With r²SCAN, we obtain for Ti2FeAs (P2_1/m, No. 11) a fractional change in magnetic moment per fractional change in volume of 2.05 and a bulk modulus of elasticity of 128 GPa.
Calculations on cubic perovskite SrFeO3 (Pm-3m) with r²SCAN+U yield a fractional change in magnetic moment per fractional change in volume of 0.24 and a bulk modulus of elasticity of 165 GPa. As measured, it has a bulk modulus of 146 GPa.
With r²SCAN, we obtain for Ti3PdPt2In2Al (Amm2) a fractional change in magnetic moment per fractional change in volume of 0.29 and a bulk modulus of elasticity of 147 GPa.
With r²SCAN, we obtain for Mo4MnSi3 (I4/mcm, No. 140) a fractional change in magnetic moment per fractional change in volume of 1.85 and a bulk modulus of elasticity of 228 GPa.
With r²SCAN, we obtain for Cr2MnCo5 (I4/mmm, No. 139) a fractional change in magnetic moment per fractional change in volume of 1.08 and a bulk modulus of elasticity of 135 GPa.
With r²SCAN, we obtain for MnCoZn (I4mm, No. 107) a fractional change in magnetic moment per fractional change in volume of 0.65 and a bulk modulus of elasticity of 127 GPa.
Calculations on Fe2AlGe (Fm-3m, No. 225) with r²SCAN yield a fractional change in magnetic moment per fractional change in volume of 6.66 and a bulk modulus of elasticity of 114 GPa.
Calculations on Ti2CuGa (P4/mmm, No. 123) with r²SCAN yield a fractional change in magnetic moment per fractional change in volume of 0.59 and a bulk modulus of elasticity of 129 GPa.
Calculations on La4Ge2Bi (I-42d, No. 122) with r²SCAN yield a fractional change in magnetic moment per fractional change in volume of 7.32 and a bulk modulus of elasticity of 47.8 GPa.
With r²SCAN+rVV10, we obtain for CsEuS2 (P6_3/mmc, No. 194) a fractional change in magnetic moment per fractional change in volume of 0.13 and a bulk modulus of elasticity of 39.5 GPa.
With r²SCAN+U, we obtain for Sr6Ni2RuO12 (C2/m) a fractional change in magnetic moment per fractional change in volume of 0.95 and a bulk modulus of elasticity of 121 GPa.
With r²SCAN, we obtain for Gd3Ru2Ge3 (Cmcm, No. 63) a fractional change in magnetic moment per fractional change in volume of -0.02 and a bulk modulus of elasticity of 100 GPa.
Calculations on Nb6MnRu (I4/mmm, No. 139) with r²SCAN yield a fractional change in magnetic moment per fractional change in volume of 2.60 and a bulk modulus of elasticity of 173 GPa.
With r²SCAN, we obtain for Fe4Pt5Au (P4/mmm, No. 123) a fractional change in magnetic moment per fractional change in volume of 0.41 and a bulk modulus of elasticity of 210 GPa.
Calculations on Cs3KCd2F9 (P-3m1, No. 164) with r²SCAN yield a fractional change in magnetic moment per fractional change in volume of 0.08 and a bulk modulus of elasticity of 43.7 GPa.
Calculations on La2Ni3IrGe4 (P-4m2, No. 115) with r²SCAN yield a fractional change in magnetic moment per fractional change in volume of 2.53 and a bulk modulus of elasticity of 128 GPa.
With r²SCAN+U, we obtain for SrCo2SbF8 (P-1, No. 2) a fractional change in magnetic moment per fractional change in volume of 0.06 and a bulk modulus of elasticity of 56.0 GPa.
Calculations on VNiPd (Imm2) with r²SCAN yield a fractional change in magnetic moment per fractional change in volume of 5.54 and a bulk modulus of elasticity of 202 GPa.
Calculations on Y6PdSi2 (P-62m, No. 189) with r²SCAN yield a fractional change in magnetic moment per fractional change in volume of 0.24 and a bulk modulus of elasticity of 67.1 GPa.
Calculations on MoSi2-type FeAl2 with r²SCAN yield a fractional change in magnetic moment per fractional change in volume of 6.80 and a bulk modulus of elasticity of 125 GPa.
Calculations on Ti3Co2Ga3 (P-62m, No. 189) with r²SCAN yield a fractional change in magnetic moment per fractional change in volume of 3.22 and a bulk modulus of elasticity of 143 GPa.
With r²SCAN, we obtain for Y2MgCoC (P4/mmm, No. 123) a fractional change in magnetic moment per fractional change in volume of 2.33 and a bulk modulus of elasticity of 83.8 GPa.
With r²SCAN, we obtain for TaVPt2 (P4/mmm) a fractional change in magnetic moment per fractional change in volume of 5.82 and a bulk modulus of elasticity of 240 GPa.
Calculations on Fe3W(PO4)6 (R3, No. 146) with r²SCAN+U yield a fractional change in magnetic moment per fractional change in volume of 0.35 and a bulk modulus of elasticity of 43.7 GPa.
Calculations on VFe6Rh (P4/mmm, No. 123) with r²SCAN yield a fractional change in magnetic moment per fractional change in volume of 0.68 and a bulk modulus of elasticity of 179 GPa.
Calculations on Sc2S (P4/nmm, No. 129) with r²SCAN yield a fractional change in magnetic moment per fractional change in volume of 1.03 and a bulk modulus of elasticity of 76.8 GPa.
With r²SCAN, we obtain for Ti4Co2Ni3 (C2/m, No. 12) a fractional change in magnetic moment per fractional change in volume of 2.34 and a bulk modulus of elasticity of 159 GPa.
Calculations on Fe4CoSiB2 (I4/mcm, No. 140) with r²SCAN yield a fractional change in magnetic moment per fractional change in volume of 1.05 and a bulk modulus of elasticity of 209 GPa.
With r²SCAN, we obtain for Ba2SrNbO6 (C2/m, No. 12) a fractional change in magnetic moment per fractional change in volume of 0.28 and a bulk modulus of elasticity of 101 GPa.
Calculations on TiCoNiGe (F-43m) with r²SCAN yield a fractional change in magnetic moment per fractional change in volume of 1.30 and a bulk modulus of elasticity of 183 GPa.
With r²SCAN, we obtain for V6NiAu (Pm-3, No. 200) a fractional change in magnetic moment per fractional change in volume of 4.67 and a bulk modulus of elasticity of 174 GPa.
With r²SCAN, we obtain for Ti4Nb3Bi (P4/mmm) a fractional change in magnetic moment per fractional change in volume of 3.01 and a bulk modulus of elasticity of 120 GPa.